* MgZnO2 in R-3m, (11-20) surface, 7.4 Å film: DFT-LDA electron affinity 3.97 eV
* hexagonal La2O2S, (11-20) facet, 10.2 Å thin film: DFT (PBE) electron affinity 1.71 eV
* Sn3S2Se4 in Cm, two-dimensional (2D) nanosheet, 1L nanosheet: r²SCAN+rVV10 (remark: doubtful) electron affinity 5.16 eV
* Y3In2N5 in R-3m, (11-20) surface, 5.2 Å film: r2SCAN meta-GGA electron affinity 3.19 eV
* Bi2OSe2, neutral Se vacancy (4-fold site) in a sheet, 20-atom cell: r2SCAN meta-GGA (remark: doubtful) electron affinity 4.52 eV
* B1 LuN, (001) facet, 7.0 Å thin film: TPSS electron affinity 2.83 eV
* γ-TaNO, (001) facet, 6.4 Å thin film: DFT (PBE) electron affinity 4.04 eV
* InGaSe2 in R3m, sheet, 1 layer: PBE+D3(BJ) (remark: doubtful) electron affinity 4.24 eV
* antifluorite Na2S, (111) facet, 3.8 Å thin film: PBE+D3 electron affinity 1.02 eV
* LiInO2 in I41/amd, (100) surface, 8.7 Å film: DFT (PBEsol) electron affinity 3.65 eV
* SnGeSb4Se8 in Cm, two-dimensional (2D) nanosheet, 1L nanosheet: HSE06@PBE (remark: doubtful: the step to a band edge, which was taken from another method's bands, may not hold here) electron affinity 5.23 eV
* CuPt-ordered InGaSb2, (11-20) facet, 11.4 Å thin film: AM05 electron affinity 4.04 eV
* SnGe2C3 in Imm2, (010) surface, 15.0 Å film, hydrogen-capped: r2SCAN meta-GGA electron affinity 2.50 eV
* InGa2As3 in Imm2, (100) facet, 10.2 Å thin film: DFT (PBEsol) electron affinity 4.18 eV
* ZnO, (10-10) facet, 11.4 Å thin film: HSE06@PBE electron affinity 4.67 eV [experiment: electron affinity = 4.6 eV ((10-10) face)]
* GaS in R-3m, sheet, 1 layer: vdW-DF electron affinity 3.35 eV